| Compound | Symmetry | Case | Theory | Remark | Highest Γ-point phonon frequency [1/cm] | lab value |
|---|---|---|---|---|---|---|
| LaBaNO | R3m, #160 | (10-10) biaxial strain, ε = +0.5% | DFT-HSE06 | without LO-TO splitting | 459 | - |
| Mn2GaBi3 | P-4m2 | - | DFT-r2SCAN | without LO-TO splitting | 143 | - |
| Y2CF2 | P-3m1 | - | DFT-PBEsol | without LO-TO splitting | 546 | - |
| MgYCu2 | Fm-3m | - | HISS | without LO-TO splitting | 231 | - |
| ZnLuLaCa | I4/mmm, #139 | - | DFT-PBEsol | without LO-TO splitting | 182 | - |
| ScTiPd4Al2 | P4/mmm | - | DFT-PBEsol | without LO-TO splitting | 316 | - |
| TiNb2SiC4 | P3m1, #156 | +4.5% shear, axes [1-100] and [0001] | DFT-r2SCAN | without LO-TO splitting | 734 | - |
| MnP-type PtGe | - | (001) biaxial strain, ε = -3% | DFT-PBEsol | without LO-TO splitting | 262 | - |
| In4PAs2Sb | I-4 | - | DFT-r2SCAN | without LO-TO splitting | 294 | - |
| Ga2CdZr | P4/mmm, #123 | - | SevenNet-l3i5 (machine-learned potential) | without LO-TO splitting | 171 | - |
| GePb2Te3 | P-3m1, #164 | at p = 4 GPa | PET-OMAD-S (machine-learned potential) | without LO-TO splitting | 155 | - |
| VWTa4 | P4/mmm, #123 | - | PET-OMat-S (machine-learned potential) | without LO-TO splitting | 201 | - |
| RbScGeCl6 | P312 | - | MACE-MPA-0 (machine-learned potential) | without LO-TO splitting | 282 | - |
| YHfPt4Al2 | P-6m2 | - | DFT-PBEsol | without LO-TO splitting | 325 | - |
| Zn5HgS3Se3 | P3m1, #156 | - | DFT-r2SCAN | without LO-TO splitting | 330 | - |
| MnAlO3 | R-3 | - | DFT-r2SCAN | not the ground state; without LO-TO splitting | 674 | - |
| CsTl2I3 | P-3m1 | on the lattice of CsK2I3 | DFT-r2SCAN | without LO-TO splitting | 80 | - |
| SnZrO4 | I-4m2, #119 | (001)-plane biaxial strain: +2.4%, cell clamped out of plane | rigid-ion Morse (force field) | without LO-TO splitting | 774 | - |
| Sc2HfCdC | P4/mmm | - | PET-OMAD-S (machine-learned potential) | without LO-TO splitting | 480 | - |
| Cd2Li2K2Se3S | C2, #5 | - | DFT-PBEsol | without LO-TO splitting | 351 | - |
| ZrS2 | P63mc, #186 | (0001)-plane biaxial strain: -4.5%, cell clamped out of plane | rev-vdW-DF2 | without LO-TO splitting | 375 | unstrained ZrS2 (1T trigonal (phase I), P-3m1): highest zone-centre phonon = 332.7 cm⁻¹ (powder, Raman scattering) |
| LiNaSO4 | I-4, #82 | - | DFT-HSE06 | without LO-TO splitting | 1143 | - |
| RhMgAgH6 | F-43m, #216 | - | MACE-MPA-0 (machine-learned potential) | without LO-TO splitting | 1832 | - |
| GaInAg2SeTe3 | P1, #1 | - | MACE-MPA-0 (machine-learned potential) | without LO-TO splitting | 197 | - |